- PtSrO3 (Cmcm): N12 (remark: doubtful: it includes the strain energy of another functional's geometry) heat of formation -1.46 eV atom⁻¹
- ScYCSe (P-3m1): vdW-DF heat of formation -1.32 eV atom⁻¹
- Ca2CdO3 (P-3m1): r²SCAN heat of formation -2.58 eV atom⁻¹
- Al2Cd2ZnTe6 (P1): SG4 heat of formation -0.32 eV atom⁻¹
- Mo3S5Se (R3): rVV10 heat of formation -0.74 eV atom⁻¹
- rhombohedral NbKO3 (R3m): RPA@r²SCAN heat of formation -2.70 eV atom⁻¹ [expt.: NbKO3 (orthorhombic perovskite, Amm2): formation enthalpy = -2.769 eV/atom (powder, 298 K, oxide melt solution calorimetry with thermochemical cycle)]
- TiYNO2 (I2_12_12_1): TM heat of formation -2.80 eV atom⁻¹
- InNi6Ti (P4/mmm): HSE06 (remark: doubtful: it includes the strain energy of another functional's geometry) heat of formation -0.24 eV atom⁻¹
- Ca2H3Br (P-3m1): RPA@r²SCAN heat of formation -1.08 eV atom⁻¹
- Zn3SeTe2 (Cc): r²SCAN heat of formation -0.65 eV atom⁻¹
- In5As4Sb (Imm2): PET-OMAD-S (machine-learned potential) heat of formation -0.16 eV atom⁻¹
- Ta2WNi (P4/mmm): RPA@r²SCAN heat of formation -0.07 eV atom⁻¹